First-principles data

| Formula | Space group | System | measured | Functional | Remark | Result |
|---|---|---|---|---|---|---|
| tetragonal Sr2SeH2 | No. 139 | - | - | LDA (VWN) | - | calculated E_g (direct) 2.143 eV |
| orthorhombic SiS2 (silicon disulfide) | No. 33 | - | - | GGA-PBEsol | - | calculated E_g (direct) 3.085 eV |
| orthorhombic WSnO4 | No. 52 | biaxially strained by +1.5% in the (001) plane, cell otherwise fixed | unstrained WSnO4 (β (cubic), P213): band gap 2.7 eV (direct, approximate) | HSE | doubtful: two programs disagree under PBEsol | calculated E_g (direct) 2.593 eV |
| rhombohedral BaCdO2 | No. 166 | - | - | r²SCAN | - | calculated E_g (direct) 2.799 eV |
| Rb6OPo2 | P-3m1 | - | - | LDA | - | calculated E_g (direct) 0.928 eV |
| monoclinic CaSF6 | No. 5 | - | - | HISS+SOC | - | calculated E_g (direct) 7.726 eV |
| monoclinic Rb2AuAgSe2 | No. 12 | - | - | GW (G0W0 from HSE06) | - | calculated E_g (direct) 3.123 eV |
| Ba3Sc4O9 | R3 | on the lattice of Ba3Y4O9 | - | DD-r²SCANH+SOC | - | calculated E_g (direct) 5.875 eV |
| monoclinic Cu2CaSiS3Se | No. 8 | - | - | QSGW | - | calculated E_g (direct) 3.490 eV |
| dolomite CaMgC2O6 | - | +0.5% [0001] uniaxial strain | - | HSE | - | calculated E_g (direct) 7.627 eV |
| tetragonal K2TlVSe4 | No. 121 | +1% [001] uniaxial strain | - | HSE | - | calculated E_g (direct) 2.192 eV; energy difference ΔE with respect to the unstrained lattice 0.460 meV/atom; uniaxial normal stress (compression negative) 0.468 GPa |
| orthorhombic CdB2O4 (cadmium metaborate) | No. 66 | -1.6% [100] uniaxial strain | - | PBEsol0+SOC | - | calculated E_g (direct) 5.522 eV |
| trigonal InGaP2 | No. 156 | -0.75% [1-100] uniaxial strain | unstrained Ga0.5In0.5P (alloy, F-43m): band gap 1.9 eV (298 K, direct, random alloy (disordered Ga/In)) | DSH | - | calculated E_g (direct) 1.537 eV |
| cubic Ca2AuBi | No. 225 | (001) biaxial strain, ε = -2.25% | - | HSE | doubtful: the gap is so narrow that the bands may be crossed or inverted | calculated E_g (direct) 0.038 eV |
| KBeSb | P63/mmc | - | - | rVV10 | - | calculated E_g (direct) 1.119 eV |
| orthorhombic Pb3CdSTe3 | No. 38 | lattice parameters set to Pb3ZnSTe3 values | - | HSE | - | calculated E_g (direct) 0.955 eV |
| trigonal AgAlS2 (silver aluminum sulfide) | No. 156 | (11-20) biaxial strain, ε = +0.75% | unstrained AgAlS2 (chalcopyrite, I-42d): band gap 3.13 eV | GGA-PBEsol | - | calculated E_g (direct) 1.797 eV |
| Ruddlesden-Popper Ba2ZrO4 | No. 139 | 3 GPa | - | HSE | - | calculated E_g (direct) 4.808 eV |
| tetragonal GaAl2N3 | No. 139 | biaxially strained by -2.4% in the (001) plane, cell otherwise fixed | GaAl2N3 (alloy, P63mc): band gap 4.87 eV (film, optical transmittance and reflectance) | ωB97X | - | calculated E_g (direct) 10.65 eV |
| monoclinic Cs2KInBr4 | No. 10 | 1.5 GPa | - | rSCAN | - | calculated E_g (direct) 3.302 eV |
| tetragonal K4GaBr5 | No. 79 | biaxially strained by +3% in the (001) plane, cell otherwise fixed | - | MN12-SX | - | calculated E_g (direct) 4.258 eV |
| RbO2Cl | Cmcm | +0.5% biaxial strain in the (001) plane | - | GGA-PBEsol | - | calculated E_g (direct) 2.849 eV |
| monoclinic SrIn2I4 | No. 12 | (010) biaxial strain, ε = -1.6% | - | r²SCAN50 | - | calculated E_g (direct) 4.991 eV |
| tetragonal CdAs2 (cadmium diarsenide) | No. 98 | (110) biaxial strain, ε = -3% | - | optPBE-vdW | doubtful: the gap is so narrow that the bands may be crossed or inverted | calculated E_g (direct) 0.686 eV |